DFT results

We ran HSE06 on CsPrMo2O8 (space group Pccm) (remark: 4f levels left out) and found that its computed minimum direct band gap is 5.29 eV.

When BaRh2Sb2 (space group P4/nmm) (no spin) is calculated with r²SCAN, the formation energy per atom is -0.8 eV atom⁻¹.

When Tl4HgTe3 (space group Iba2) is calculated with r2SCAN+rVV10, the bulk modulus B_0 is 25 GPa.

We ran r2SCAN+rVV10 on monoclinic Tl2HgS2 (space group C2/m) and found that its total magnetic moment per atom is 0.0 μ_B/atom.

We ran GGA-PBEsol on Ti5AgSb3 (space group P63/mcm) and found that its atomic volume is 18 Å3/atom.

We ran GGA-PBE on orthorhombic Cs2PtSb2 (space group Cmcm) and found that its formation energy per atom is -0.5 eV atom⁻¹.

We ran PBEsol, harmonic on NaBi(CO3)2 (space group I222) and found that its softest optical mode frequency at q = 0 in GGA-PBEsol (negative if unstable) is 30 cm⁻¹, its highest Γ-point phonon frequency without LO-TO splitting (PBEsol) is 1544 cm⁻¹, its lowest phonon frequency at cell-doubling q-points (PBEsol, negative if imaginary) is -4 cm⁻¹ and its maximum lattice vibrational frequency at the PBEsol level is 1573 cm⁻¹.

We ran r²SCAN on monoclinic NaV2O4 (space group P2/m) and found that its atomic volume is 12 Å3/atom. Experimentally, NaV2O4 (C2/c) has a volume of 11.58 Å³/atom (293 K, diffraction).

We ran derived from G0W0 with the Bethe-Salpeter equation (from r2SCAN) on tetragonal Cs2MgH4 (space group I4/mmm) and found that its computed absolute deviation of the optical gap from 3.1 eV is 1.51 eV.

We ran r²SCAN on orthorhombic NaLi3Te2 (space group Pmn21) and found that its atomic volume is 23 Å3/atom.

We ran r²SCAN on orthorhombic MnAl5(PO4)6 (space group F222) and found that its atomic volume is 24 Å3/atom.

When double perovskite barium yttrium ruthenate is calculated with r²SCAN, the crystal density is 6.40 g/cm3, the E_compound − E_competing phases is -71 meV/atom and the cohesion energy is 5.91 eV atom⁻¹.

When cubic CsRb3F4 (space group Pm-3m) is calculated with HSE06, the computed VBM–CBM gap is 7.2 eV.

When monoclinic Au2P3 (space group C2/m) is calculated with r2SCAN+rVV10, the atomic volume is 19 Å3/atom. Experiment gives Au2P3 (C2/m) a volume of 18.77 Å³/atom (diffraction).

When monoclinic Cu5Ni2O7 (space group C2/m) is calculated with r²SCAN, the total magnetic moment per atom is 0.0 μ_B/atom.

We ran r²SCAN on tetragonal K2RuTaO6 (space group P4/mmm) and found that its largest local moment is 1.28 Bohr magnetons, its magnetization is 0.00 T and its energy change from FM to the most stable non-FM ordering is -278 meV per magnetic atom.

When triclinic LiMoF6 (space group P-1) is calculated with r2SCAN+U, the formation energy per atom is -2.8 eV atom⁻¹.

We ran r²SCAN on NbVNi (space group R-3m) (remark: the magnetic order is undecided) and found that its largest local moment is 0.42 Bohr magnetons, its magnetization is 0.15 T, its Fermi-level spin polarization magnitude is 4 % and its energy change from FM to the most stable non-FM ordering is 1 meV per magnetic atom.

We ran r²SCAN on trigonal Ti3FeCo2 (space group P-3m1) and found that its modulus of elasticity in shear is 90 GPa and its tensile modulus is 226 GPa.

When tetragonal U7N6Te4 (space group I4/mmm) is calculated with GGA-PBE, the atomic volume is 20 Å3/atom.

We ran r²SCAN on orthorhombic Mn2BeP2 (space group Ibam) and found that its crystal density is 3.60 g/cm3 and its cohesion energy is 3.82 eV atom⁻¹.

We ran GGA-PBE on A15 Nb3Ir and found that its bulk modulus B_0 is 222 GPa.

When rhombohedral Be2CrO4H (space group R-3m) is calculated with r2SCAN+rVV10, the largest local moment is 2.30 Bohr magnetons, the magnetization is 0.00 T and the energy change from FM to the most stable non-FM ordering is -140.9 meV per magnetic atom.

When trigonal RuReCl6 (space group P-31m) is calculated with r2SCAN+rVV10, the crystal density is 4.46 g/cm3, the E_compound − E_competing phases is 53 meV/atom and the cohesion energy is 3.64 eV atom⁻¹.

When monoclinic iron disilicide (space group C2/m) is calculated with r²SCAN, the formation energy per atom is -0.1 eV atom⁻¹. Experimentally, FeSi2 (β-lebeauite, Cmce) has a formation enthalpy of -19.4 kcal/mol (298 K).

We ran r²SCAN on FeIrSbO6 (space group P-421m) and found that its atomic volume is 11 Å3/atom.

When orthorhombic Re2FeB2 (space group Immm) is calculated with a learned potential, on a structure that the potential relaxed and DFT didn't, the volume of the MLFF-optimized structure without DFT optimization is 9.86 Å3/atom, the formation energy from a machine-learning potential on its own relaxed structure without DFT relaxation is -0.187 eV atom⁻¹ and the MLIP energy above competing phases (MLIP-relaxed structure, no DFT relaxation) is 79 meV/atom.

We ran r2SCAN+U+rVV10 on orthorhombic Cr2VO6 (space group Pna21) and found that its computed VBM–CBM gap is 0.1 eV.

We ran r²SCAN on hexagonal MnNiGe and found that its largest local moment is 3.73 Bohr magnetons, its magnetization is 0.00 T, its Fermi-level spin polarization magnitude is 0.0 % and its energy change from FM to the most stable non-FM ordering is -18 meV per magnetic atom.

We ran r2SCAN+U+rVV10 on monoclinic Be2CrF6 (space group P21/c) and found that its crystal density is 2.76 g/cm3 and its E_compound − E_competing phases is 49 meV/atom.

We ran r²SCAN on cubic tantalum (space group Pm-3n) and found that its total magnetic moment per atom is 0.0 μ_B/atom.

We ran r2SCAN+rVV10 on monoclinic Cs2Ba3I8 (space group C2) and found that its formation energy per atom is -2.0 eV atom⁻¹.